Simulation summary

Within PBE, ZrTiAs2 (space group P-6m2, #187) (9% unlike-species pairs, P-6m2 ordering) is found to have an electronic density of states near the Fermi level (within about 0.4 eV) of 0.435 states/eV per atom.
Rb5AgTe3 (space group P-62m) (at 4 GPa) was studied in r2SCAN, where its relative volume change equals -24.99 %.
CaMg2 (space group P63/mmc, #194) was studied in r2SCAN, where its cell volume per atom equals 28 A^3/atom. Experimentally, it has a volume of 28.74 Å³/atom (293 K, diffraction).
AlGaO3 (space group R3c, #161) was studied in PBEsol, where its computed electronic band gap equals 3.9 eV. In the lab, AlGaO3 (alloy, R-3c) shows a band gap of 6.45 eV (film, XPS energy-loss onset).
Within HSE06, HfTiO4 (space group P-4m2, #115) is found to have a computed electronic band gap of 3.9 eV. Experimentally, HfTiO4 (orthorhombic, Pbcn) has an optical gap of 3.42 eV (film, annealed, indirect allowed transition, XPS Hf:Ti 0.38:0.62, optical absorption).
Within PBE, PbZrO3 (space group P4mm, #99) is found to have an E_form of -2.5 eV per atom.
L12 Ni3Ge (space group Pm-3m, #221) was studied in r2SCAN, where its cell volume per atom equals 11 A^3/atom.
Within LDA, α-CsCl ((001) in-plane biaxial strain of +1%) is found to have an E(ε) − E(0) of 0.899 meV/atom and a mean in-plane stress (negative in compression) of 0.486 GPa.
SnGe3Se4 (space group Pm, #6) was studied in rev-vdW-DF2, where its smallest first-neighbour distance of tin equals 2.790 Å and its maximum distance from Sn to its first-shell neighbors equals 2.806 Å.
Within MS2, IrAl2 (space group Fm-3m, #225) is found to have an E_form of -0.6 eV per atom.
Al2Sn2O7 (space group C2/m, #12) was studied in HSE06@PBE, where its computed minimum direct band gap equals 3.466 eV.
Within optB88-vdW, NbZrSn2O8 (space group P-4m2) (remark: doubtful) is found to have an electronic density of states near the Fermi level (within about 0.4 eV) of 0.248 states/eV per atom.
Within PBEsol, CsTaS3 (space group P63mc) (-2% biaxial strain in the (0001) plane) is found to have a cell volume per atom of 26 A^3/atom.
Within MACE-MPA-0 (machine-learned potential), BaAl2ZrO6 (space group Imm2, #44) is found to have a cell volume per atom of 11 A^3/atom.
NiCu (space group Pmmn, #59) was studied in MEAM (force field), where its energy relative to the P-6m2 ordering equals -1.782 meV/atom.
Within PBEsol, Cu2InAlO4 (space group P-3m1) (+1.6% biaxial strain in the (0001) plane) is found to have a computed minimum direct band gap of 1.289 eV.